Calculated properties

| crystal | symmetry | case | functional | remark | ε(0) | measured |
|---|---|---|---|---|---|---|
| cubic ZnO2 | - | -4.5% biaxial strain in the (001) plane, other dimensions held | DFT (r2SCAN) | - | 8.6 | - |
| trigonal Ga6PAs5 | P3m1 | - | DFT (PBEsol) | doubtful: two programs disagree under PBEsol | 14.5 | - |
| La2C2N4IBr | Pm | - | DFT (PBEsol) | - | 15.1 | - |
| TiO2-II | Pbcn | - | r2SCAN+D3(BJ)-ATM | - | 61.7 | TiO2 (rutile, P42/mnm): static permittivity 173 (single crystal, along the principal crystal axis) |
| tetragonal SrTaNO2 | P4mm | - | DFT (r2SCAN) | - | 32.9 | SrTaNO2 (alloy, I4/mcm): static permittivity 80 (film, capacitance) |
| Mg2SnSiN4 | I-42m | -3% uniaxial strain along [100] | DFT (PBEsol) | - | 9.6 | - |
| KBiO2 | C2/c | +3% biaxial strain in the (010) plane | DFT (r2SCAN) | - | 16.5 | - |
| Bi3SbGe2O10 | P1 | - | DFT (PBEsol) | - | 30.0 | - |
| orthorhombic BaAl2Se2Te2 | Cccm | +2% uniaxial strain along [100] | DFT (r2SCAN) | - | 9.5 | - |
| BaPbF6 | R-3 | +2.25% shear strain between [1-100] and [0001] | DFT (PBEsol) | - | 11.6 | - |
| tetragonal MgB2GeN4 | I-42m | -2.4% uniaxial strain along [100] | DFT (PBEsol) | - | 11.1 | - |
| orthorhombic BaSr3SbBr5 | Imm2 | -2.4% biaxial strain in the (010) plane | DFT (PBEsol) | doubtful | 9.0 | - |
| rhombohedral Ba2LaTaO6 | R-3 | -3% biaxial strain in the (0001) plane | DFT (r2SCAN) | - | 52.9 | unstrained Ba(La0.5Ta0.5)O3 (alloy): static permittivity 27.1 (ceramic, at 8.7 GHz) |
| MgCu2HfTe4 | I-42m | -2% biaxial strain in the (001) plane | DFT (PBEsol) | doubtful | 12.6 | - |
| rhombohedral CsRb2Mg3H9 | R3m | - | DFT (r2SCAN) | - | 7.8 | - |
| tetragonal Sr2Zn2OSe2F2 | I4/mmm | - | DFT (PBEsol) | - | 27.2 | - |
| double perovskite NaLa2TaO6 | - | - | DFT (r2SCAN) | - | 26.4 | - |
| orthorhombic ZnGeP2 | Pna2_1 | - | DFT (PBEsol) | doubtful | 13.2 | ZnGeP2 (chalcopyrite, I-42d): static permittivity 11.48 |
| orthorhombic SnO2 | Ibam | - | DFT (r2SCAN) | - | 8.8 | SnO2 (cassiterite, P42/mnm): static permittivity 14 (natural mineral grains) |
| trigonal CsPbIrH6 | P3m1 | - | DFT (PBEsol) | - | 18.6 | - |
| orthorhombic InGaO3 | Pcca | - | r2SCAN+D3(BJ)-ATM | - | 23.9 | - |
| monoclinic Hg2MoWO8 | C2 | - | r2SCAN+D3(BJ) | - | 12.4 | - |
| rhombohedral Rb2K2BeP2 | R-3m | - | DFT (PBEsol) | doubtful | 8.5 | - |
| Pb3MgSeTe3 | Amm2 | - | DFT (PBEsol) | doubtful | 64.0 | - |